formula & space group & measured & theory & volume [Å³/atom] \\
\hline
Ba2C12HF & P-6m2 & - & r²SCAN & 11.4 \\
tetragonal Ti$_2$Cu$_3$ & I4/mmm & volume = 13.77 Å³/atom (diffraction) & r²SCAN & 13.6 \\
cubic Ba$_8$Sc$_3$Sb$_5$O$_{24}$ & Pm$\bar{3}$m & - & r²SCAN & 14.2 \\
gamma-Bi$_2$MoO$_6$ & - & volume = 13.62 Å³/atom (diffraction) & r2SCAN+U & 13.9 \\